Calculated properties

r²SCAN+rVV10 predicts that the zirconium sulfide Zr2S (space group P6_3/mmc) has a volume of 20.3 Å³ per atom.

DFT (r2SCAN) predicts that the Ca-Y-Cu compound CaY2Cu2 (space group P4/mbm) has a volume of 24.3 Å³ per atom.

DFT (r2SCAN) predicts that the barium titanium oxide BaTi4O9 (space group Pmmn) has a volume of 12.4 Å³ per atom.

hybrid DFT (HSE06) gives HfSn2O6 (space group Pmn21) a volume of 12.2 Å³ per atom.

hybrid DFT (HSE06) predicts that ordered InSb0.25As0.75 (space group Pmn2_1) has a volume of 30.0 Å³ per atom.

r²SCAN+rVV10 predicts that As4GeSiZn2 (space group I-4) has a volume of 21.8 Å³ per atom.

DFT (r2SCAN) gives antiperovskite CLa3Sn a volume of 28.5 Å³ per atom.

DFT (r2SCAN) gives the Sr-Th-Rh compound SrThRh2 (space group Pmmn) a volume of 24.8 Å³ per atom.

hybrid DFT (HSE06) gives O8SnTe3 (space group Ia-3) a volume of 15.2 Å³ per atom. Measurements on it find a volume of 14.42 Å³/atom (diffraction).

DFT (r2SCAN) predicts that SSc2Si (space group Cmcm) has a volume of 17.9 Å³ per atom.

DFT (r2SCAN) predicts that La3MnSi5 (space group Fdd2) has a volume of 21.9 Å³ per atom.

DFT (LDA) predicts that the strontium copper zinc silicide Sr3CuZn2Si3 (space group Cmcm) has a volume of 22.0 Å³ per atom.